Calculations on β-MoGe2 (I4/mmm, no. 139) (+0.8% [110] uniaxial strain) with LDA (VWN) yield a mean density of states in a window of roughly ±0.2 eV centred on EF of 0.244 states/eV per atom and an average Fermi velocity of 3.831 10⁵ m/s.
Calculations on MnNi2 (C2/m) (+0.75% uniaxial strain along [010]) with PBEsol yield a calculated band gap of 0.00 eV.
Calculations on ScIn2Al2N5 (R3m, no. 160) (R3m configuration, 30% heteroatomic pairs) with PBEsol yield an energy relative to the R3m ordering with 20% unlike pairs of -2.952 meV per atom.
Calculations on PdSe2 (Pa-3) (-1% uniaxial strain along [010]) with PBEsol yield an atomic volume of 19.4 A^3/atom. Experimentally, unstrained PdSe2 (Pbca) has a volume of 21.20 Å³/atom (diffraction).
With PBEsol+D3(BJ)-ATM, we obtain for SrGeCl6 (Fm-3m) a static dielectric constant of 8.4.
Calculations on ScAuSnS4 (Imma, no. 74) with r2SCAN yield a calculated band gap of 0.15 eV.
With r2SCAN+rVV10, we obtain for Hf6CoSe2 (P-62m, no. 189) (+0.8% [1-100] uniaxial strain) a mean density of states in a window of roughly ±0.2 eV centred on EF of 0.477 states/eV per atom, a total energy per atom referenced to zero strain of 0.571 meV per atom and an axial stress under uniaxial loading (tensile positive) of 1.357 GPa.
With r2SCANh, we obtain for SrSbS4 (P-1, no. 2) (under biaxial strain of +1.5% in the (001) plane) a calculated band gap of 1.82 eV.
Calculations on WTeO6 (P3, no. 143) with HSEsol yield a median photon energy of the optical transitions of 6.561 eV.
With r2SCAN, we obtain for Fe5CoRh2 (P4/mmm, no. 123) (remark: doubtful: it includes the strain energy of another functional's geometry) a formation enthalpy of -0.18 eV atom⁻¹.
With MS2, we obtain for InAs (P6_3/mmc, no. 194) a mean density of states in a window of roughly ±0.2 eV centred on EF of 0.373 states/eV per atom and an average Fermi velocity of 7.542 10⁵ m/s.
With PBEsol, we obtain for NaLi2InF6 (R3) a formation enthalpy of -2.75 eV atom⁻¹.
Calculations on LuZnGe (P6_3/mmc, no. 194) with rev-vdW-DF2 yield an atomic volume of 18.9 A^3/atom.
With LDA, we obtain for MgPt5Sn (P4/mmm, no. 123) a reflectivity R(λ = 589 nm) of 64.16 %, a refractive index at 589 nm of 3.335, a k at 589 nm of 4.293, a refractive index at 193 nm of 1.463 and a k at 193 nm of 1.696.
With rSCAN, we obtain for Rb2SI4 (I4/mmm) (on the lattice of Rb2SBr4) a harmonic mean of the directional hole effective masses of 0.558 m_0.
Calculations on YZnSn (P63/mmc) with TM yield a mean density of states in a window of roughly ±0.4 eV centred on EF of 0.209 states/eV per atom.